1. SnSi5 [P21/m]: WC calculated energy gap 0.21 eV
2. CeB6 (cerium hexaboride) [Pm-3m]: LDA calculated energy gap 0.00 eV
3. Sb2Se3 (antimony selenide) [Pnma], 2D form, 1 layer: HSE06@PBE calculated energy gap 1.33 eV; vs experiment: bulk Sb2Se3 (orthorhombic, Pnma): band gap 1.2 eV
4. AlB2P3 [P3m1]: PBE calculated energy gap 0.23 eV
5. ScNbN2Br2 [Pmm2], 2D form, 2 layers: HSE06 calculated energy gap 0.72 eV
6. Mg3Zn2O5, (100) film, about 13 Å thick ({211} on the underlying cubic axes): PBEsol calculated energy gap 0.00 eV
7. Ga4AsP3 [P-43m]: HSE06 calculated energy gap 1.96 eV; vs experiment: GaP0.75As0.25 (alloy, F-43m): band gap 2.12 eV (300 K, indirect, single-crystal epitaxial film, optical measurement)
8. CsKO [F-43m], (110) surface, 11.7 Å film: HSE06@PBE calculated energy gap 2.32 eV
9. InGaO3 [R3c]: PBE+D3 calculated energy gap 1.48 eV; vs experiment: InGaO3 (β-Ga2O3 type, C2/m): band gap 3.3 eV (approximate)
10. TaN [P-62m], (10-10) surface, 15.1 Å film: AM05 calculated energy gap 0.00 eV; vs experiment: bulk TaN (ε, hexagonal, P-62m): band gap 0 eV (a metal, no gap)
11. LuOF (lutetium oxyfluoride) [R-3m], (0001) surface plane, 12.4 Å film: LDA (VWN) calculated energy gap 4.33 eV
12. ZnCl2 (zinc chloride) [R-3m], 2D form, 2 layers: GLLB-SC calculated energy gap 6.98 eV
13. Hf2ZrN2 [P2/m]: PW91 calculated energy gap 0.00 eV
14. chalcopyrite-type zinc germanium phosphide(110) surface, 3.8 Å film: PBE0@PBE calculated energy gap 2.73 eV; vs experiment: bulk ZnGeP2 (chalcopyrite, I-42d): band gap 2.2 eV (298 K)
15. CdIn4As4S(11-20) surface [R3m], 6.5 Å film: PBE calculated energy gap 0.75 eV
16. BiTaTe4(100) surface [Pmn21], 7.7 Å film: PBE calculated energy gap 0.53 eV
17. AlB2-type MgB2 [P6/mmm], (11-20) surface, 7.7 Å film: r2SCAN calculated energy gap 0.00 eV; vs experiment: bulk MgB2 (P6/mmm): band gap 0 eV (a metal, no gap)
18. Hf2Se3S3 [Pm]: LDA (remark: doubtful: the gap is so narrow that the bands may be crossed or inverted) calculated energy gap 0.04 eV
19. sinoite (disilicon dinitride oxide), (010) surface plane, 11.0 Å film: HSE06@PBE calculated energy gap 4.60 eV
20. PbFCl-type SrFBr(100) surface, 8.3 Å film: PBE0@PBE calculated energy gap 6.12 eV
21. In3PAs2(11-20) surface [P3m1], 6.4 Å film: PBEsol calculated energy gap 0.40 eV; vs experiment: bulk In3PAs2 (alloy, F-43m): band gap 0.7 eV (0 K, transmission edge and photoluminescence)
22. Se8S [P1]: PBE+D3(BJ) calculated energy gap 0.57 eV
23. CoNiSi2As2 [R3m], (11-20) surface, 6.1 Å film: LDA calculated energy gap 0.00 eV
24. orthorhombic MgGeN2 [Pna21]: PBE+D3 calculated energy gap 2.82 eV; vs experiment: MgGeN2 (Pna21): band gap 4.28 eV (film, optical transmittance)
25. B2NP, (11-20) film, about 7 Å thick (on the ordered crystal's own axes), with As for the outermost P: PBEsol+D3 calculated energy gap 0.21 eV
26. Hf4SeS3Te4, sheet: HSE06 calculated energy gap 0.28 eV
27. CuZnSe2(11-20) surface [R3m], 5.8 Å film: PBE+D3(BJ) calculated energy gap 0.00 eV
28. ZrOSe [P213], (001) surface, 8.7 Å film: r2SCAN calculated energy gap 1.85 eV
29. 1T-tin disulfide, 2D form, 3 layers: TPSS calculated energy gap 1.58 eV; vs experiment: SnS2 (P-3m1): band gap 2.27 eV (monolayer)
30. tetragonal tungsten disilicide(001) surface, 7.8 Å film: optB88-vdW calculated energy gap 0.00 eV; vs experiment: WSi2 (hexagonal, P6222): band gap 0.4 eV (film, resistivity vs temperature)
31. InGaB2N4 [I-4]: HSE06 calculated energy gap 3.95 eV
32. 3R-MoTe2 [R3m]: HSE06@PBE calculated energy gap 1.12 eV; vs experiment: MoTe2 (2H, P63/mmc): band gap 0.88 eV (300 K, infrared measurement at ambient conditions)